Calculated properties

Q: What does HSE06 give for anatase-type ZrO2 (I41/amd)?
A: The calculated E_g (direct) is 5.794 eV.
When ZrO2 (monoclinic, P21/c) is measured, the smallest direct gap is 5.3 eV (electron energy loss spectroscopy).

Q: What does PBE give for Ga₃InCdMgO₈ (R3m)?
A: The calculated E_g (direct) is 1.992 eV.

Q: What does PBE0@PBE give for Zn₃Cd₃S₅Se (Cm) ((001)-plane biaxial strain: -0.5%)?
A: The calculated E_g (direct) is 3.079 eV.

Q: What does PBE+D3(BJ) give for Zn₆CdCaS₈ (P4̄2m)?
A: The calculated E_g (direct) is 2.134 eV.

Task: estimate the GW (G₀W₀@PBE) result for rock salt calcium sulphide.
Answer: calculated E_g (direct) 5.062 eV
Measurements on it find a smallest direct gap of 5.3 eV.

Q: What does HSE06 give for NaCl (table salt) (in the unit cell of AgCl)?
A: The calculated E_g (direct) is 6.824 eV.
In the lab, unstrained NaCl (NaCl structure, Fm-3m) shows a band gap of 8.5 eV (approximate value).

Q: What does LDA (VWN) give for MgZnSe2 (P3m1)?
A: The calculated E_g (direct) is 1.460 eV.

Q: What does HSE06+D3(BJ)-ATM give for 3R-CuScO₂ (applied [112̄0]–[11̄00] shear of +1.5%)?
A: The calculated E_g (direct) is 3.641 eV.
Experiment gives unstrained CuScO2 (3-layer polytype, R-3m) an optical gap of 3.88 eV (powder, UV-vis absorption spectra).

Task: estimate the PBE+D3 result for Pb₂Cs₂Cl₃Br₃ (P4̄m2).
Answer: calculated E_g (direct) 1.577 eV
As measured, CsPbBr1.5Cl1.5 (alloy, Pnma) has a band gap of 2.6 eV (diffuse reflectance).

Q: What does HSE06@PBE give for Ba2STe (R-3m) (+1.5% biaxial strain in the (0001) plane)?
A: The calculated E_g (direct) is 2.772 eV.

Q: What does GW (G₀W₀@LDA) give for zinc-blende AlAs (F-43m)?
A: The calculated E_g (direct) is 2.307 eV.
Measurements on it find a smallest direct gap of 3.0 eV (zincblende).

Task: estimate the HSE06@PBE result for SnCs₂Br₃I₃ (Fmm2) (applied [001]–[010] shear of +1.5%).
Answer: calculated E_g (direct) 1.074 eV
When unstrained SnCs2Br3I3 (cubic, Fm-3m) is measured, the band gap is 1.43 eV.

Q: What does WC give for Ge₅Se₂Te₃ (R3̄m) (2 GPa) (remark: doubtful: the gap is so narrow that the bands may be crossed or inverted)?
A: The calculated E_g (direct) is 0.201 eV.

Q: What does HSE06 give for GeSi2 (C2/m) (+1.5% biaxial strain in the (001) plane)?
A: The calculated E_g (direct) is 1.695 eV.

Task: estimate the mBJ result for LiAs (lithium monoarsenide) (P2₁2₁2₁) (3 GPa).
Answer: calculated E_g (direct) 0.825 eV

Task: estimate the HSE06@PBE result for HgCd₃Te₄ (P4̄3m) (2 GPa).
Answer: calculated E_g (direct) 1.165 eV
In the lab, Cd0.75Hg0.25Te (alloy, F-43m) shows an optical gap of 1.15 eV (film, electrodeposited as x = 0.72, annealed at 300 C with Hg loss, optical absorption).